Calculated properties

crystal & symmetry & case & experimental value & theory & remark & result \\
\hline
SnSi3O8 & C2 & - & - & HSE06@PBE & - & calculated direct gap E$_g$,dir 5.418 eV \\
LiBiTi$_2$O$_6$ & R3, #146 & biaxially strained by -2% in the (0001) plane & - & PBEsol & - & average volume per atom 11.0 Å^3/atom \\
ordered Pt$_2$Ge$_{0.5}$Si$_{0.5}$ & P$\bar{6}$m2, #187 & with the lattice vectors of Co$_4$GeSi & - & PBE & - & density of states within about 0.2 eV of the Fermi energy 0.382 states/eV per atom \\
ordered Hf$_{0.25}$Zr$_{0.75}$O$_2$ & R$\bar{3}$m, #166 & 7.5 GPa & - & PBE & - & average volume per atom 10.8 Å^3/atom \\
TiSi$_3$O$_8$ & P3, #143 & - & - & r2SCAN & doubtful & directionally averaged hole effective mass (harmonic mean) 2.130 m_0 \\
SiO2 & C2 & -2% uniaxial strain along [010] & unstrained SiO2 (P3221): volume 12.58 Å³/atom (298 K, diffraction) & PBEsol & - & average volume per atom 17.1 Å^3/atom \\
Mg3ZnO4 & Cmmm & +2.4% biaxial strain in the (001) plane, other dimensions held & - & MACE-MPA-0 (machine-learned potential) & - & energy relative to the unstrained structure 12.66 meV atom⁻¹; mean biaxial stress (tension positive) 8.214 GPa \\
CdZn$_3$SeTe$_3$ & P3m1, #156 & 3 GPa & - & PBEsol & doubtful: the gap is so narrow that the bands may be inverted & CBM effective mass 0.09 m_0 \\
AuZn$_2$Sn$_2$ & Ccc2, #37 & uniaxial strain ε = -0.75% along [010] & - & PBE+D3(BJ) & - & density of states within about 0.2 eV of the Fermi energy 0.401 states/eV per atom \\
Pb3HfSn2O9 & P4/mmm & - & - & mBJ & - & calculated direct gap E$_g$,dir 3.830 eV \\
PdNiSi & P$\bar{6}$2m, #189 & - & - & r2SCAN & - & enthalpy of formation -0.61 eV/atom \\
LaZrBr$_2$ & - & two-dimensional structure & - & PBE & - & calculated bandgap energy 0.00 eV \\
LaCu$_2$ & P6/mmm, #191 & 4.5 GPa & - & LAK & - & density of states within about 0.2 eV of the Fermi energy 0.567 states/eV per atom; mean Fermi velocity ⟨v$_F$⟩ 5.628 10⁵ m/s \\
Sr$_2$HfSnO$_6$ & I4/m, #87 & - & - & MACE-MPA-0+D3(BJ) (machine-learned potential) & - & average volume per atom 13.5 Å^3/atom \\
CuO & P63mc & - & CuO (monoclinic tenorite, C2/c): highest zone-centre phonon 633.5 cm⁻¹ (powder, in situ Raman) & SevenNet-l3i5 (machine-learned potential) & doubtful: it relaxed to a cell whose proportions differ from the given one's by over 8%; without LO-TO splitting & highest phonon wavenumber at q = 0 (without LO–TO splitting) 342 cm^-1 \\
Sr$_2$HgCrS$_4$ & P4/mmm, #123 & - & - & PBEsol & - & average volume per atom 26.7 Å^3/atom \\